Computed values

compound	symmetry	system	functional	volume [Å3/atom]	expt.
Co4Nb3TaSi4	P-43m	-	DFT-HSE06	14.4	-
BeLi2S2	Ibam	-	DFT-r2SCAN	14.8	-
MnPtNi2	P4/mmm	-	DFT-HSE06	13.3	-
Pb5SrSe6	C2/m	-	DFT-r2SCAN	29.8	-
Zr2HfN	C2	ε_[100] = +1%, uniaxial	DFT-PBEsol	17.6	-
In3Rh2La3	P-62m	-	MS2	25.0	-
HgCdS2	R3m	-	PET-MAD-S 1.6 (machine-learned potential)	25.8	-
lanthanum polonide (LaPo)	Fm-3m	-	DFT-HSE06	36.1	-
GaIn2La3	P-3m1	-	DFT-r2SCAN	29.6	-
Sc3N2	R-3m	-	DFT-r2SCAN	14.3	-
CoTi2	I4/mmm	-	optB88-vdW	14.1	CoTi2 (Fd-3m): volume = 12.70 Å³/atom (diffraction)
PdAuIn2	P4/mmm	at 10 GPa	DFT-r2SCAN	17.3	-
CoPtO2	R-3m	-	DFT-r2SCAN	10.3	-
Al3In2N5	R3m	under an applied pressure of 20 GPa	DFT-r2SCAN	11.3	-
CdBa2TeO6	R-3	+2.4% (0001) biaxial strain	DFT-r2SCAN	15.1	-
Fe2IrZn	P4/mmm	-	DFT-r2SCAN	13.0	-